Simulation summary

At the HSE06 level, the (110) surface of TiNb in I4/mmm, No. 139 (14.7 Å thick) shows a theoretical band gap of 0.00 eV.
At the BEEF-vdW level, the (11-20) surface of SrIn<sub>2</sub>N<sub>2</sub> in P6<sub>3</sub>/mmc, No. 194 (3.5 Å thick) (remark: doubtful: it includes the strain energy of another functional's geometry) shows a surface energy of 0.75 J/m2.
At the HSE06 level, the (010) surface of Ge<sub>5</sub>S<sub>2</sub>SeTe<sub>2</sub> in Cm, No. 8 (4.0 Å thick) shows an ionization energy of 5.32 eV.
According to HSE06, a neutral gallium-on-zinc antisite defect (site 1 of 3) in Ba<sub>2</sub>Zn<sub>4</sub>Ga<sub>3</sub>Ge in C222, No. 21 (30 atoms per supercell, pure elements as reference) (remark: doubtful: it includes the strain energy of another functional's geometry) has a formation energy of -0.55 eV.
At the r²SCAN level, the (100) surface of Sr<sub>3</sub>Cr<sub>2</sub>O<sub>8</sub> in C2, No. 5 (4.3 Å thick) shows a net magnetic moment of 0.15 μB/atom.
At the GGA-PBEsol level, Al<sub>6</sub>PAs<sub>5</sub> in R3, No. 146 shows a hole mass (harmonic mean over directions) of 0.314 m_e.
According to GGA-PBEsol, CoNiAl<sub>3</sub> in Imm2, No. 44 has a formation energy of -0.30 eV/atom.
At the HSE06 level, Hf2CrN3 in Immm shows a net magnetic moment of 0.48 μB/atom.
At the HSE06 level, the (010) surface of Ti3Ir in Immm (8.8 Å film) shows a theoretical band gap of 0.00 eV. When bulk Ti3Ir (Pm-3n) is measured, the band gap is 0 eV (a metal, no gap).
At the optB86b-vdW level, a neutral thorium-on-barium antisite defect in BaThP<sub>2</sub>O<sub>8</sub> in C2/c, No. 15 (48 atoms/cell) shows a net spin moment of the cell of 2 μB and a largest spin moment on one atom of 1.017 μB.
According to GGA-PBEsol, a (110)-cut slab of Sc<sub>4</sub>Ru<sub>3</sub>Si (ca. 9 Å thick, in the ordered crystal's own setting, outermost Ru sites occupied by Ir) (remark: doubtful) has a density of states within about 0.2 eV of the Fermi level of 0.711 states/eV per atom.
At the r²SCAN level, lanthanum substituting for scandium (14-fold site) in Sc<sub>3</sub>CAs in Cmcm, No. 63 (8.33% La substitution) shows a density of states within about 0.4 eV of the Fermi level of 0.733 states/eV per atom.
According to r2SCAN+SOC, the (10-10) surface of Y<sub>2</sub>ZrIr<sub>3</sub> in P6<sub>3</sub>/mmc, No. 194 (4.9 Å thick) has a work function of 3.27 eV.
At the r2SCAN+SOC level, CdHg<sub>2</sub>S<sub>3</sub> in Imm2, No. 44 shows a mean electron effective mass of 0.04 m_e.
At the HSE06 level, selenium substituting for sulfur (next to 3 Cd and 3 Pb) in Pb<sub>2</sub>CdS<sub>3</sub> in P-3m1, No. 164 (1 out of 27) shows a theoretical widest gap near the Fermi level of 1.364 eV and a theoretical gap between filled and empty levels of 1.364 eV.
At the HSE06 level, a two-dimensional (2D) nanosheet of Ta<sub>2</sub>CrSe<sub>6</sub> in C2/m, No. 12 (1-layer) shows a net magnetic moment of 0.28 μB/atom.